First-principles data

We ran PBE on Sr2HfPbO6 (P4/mmm) (remark: doubtful) and found that its harmonic average of the effective mass of holes over crystal directions is 1.329 m_e.
We ran PBEsol on the indium aluminum nitride InAl4N5 (R-3m, no. 166) (-0.75% biaxial strain in the (0001) plane) and found that its cell parameter a is 2.924 Å, its c-axis lattice parameter is 36.52 Å, its mass density is 5.395 g/cm^3, its ⟨dNN⟩ is 2.057 Å, its smallest first-neighbour distance of indium is 2.247 Å and its longest In bond length in the first coordination shell is 2.247 Å.
In experiments on C (Fd-3m), the volume is 5.67 Å³/atom (293 K, diffraction). When C (Fd-3m) is calculated with LDA, the V/N is 5.5 A^3/atom.
When Cd2SSe (P-4m2, no. 115) (+1.5% biaxial strain in the (001) plane) is calculated with PBEsol, the relative change in the (001) interplanar spacing is -2.239 %.
We ran rVV10 on Sn5Ge3O8 (P4mm, no. 99) (P4mm order with 17% unlike pairs) and found that its enthalpy of formation is -1.34 eV atom⁻¹.
As measured, MoIr (Pmma) has a volume of 14.64 Å³/atom (diffraction). We ran PBE on intermetallic MoIr (R-3m, no. 166) and found that its V/N is 15.1 A^3/atom.
When intermetallic HfCrFe2 (P4/mmm, no. 123) (-1.2% uniaxial strain along [001]) is calculated with PET-MAD-S 1.6 (machine-learned potential), the elastic strain energy is 1.709 meV per atom and the uniaxial tensile stress (negative in compression) is -3.510 GPa.
When intermetallic ZrTi2Zn2Sn2 (Fmmm, no. 69) (-3% biaxial strain in the (010) plane) is calculated with PBE, the calculated electronic band gap is 0.00 eV.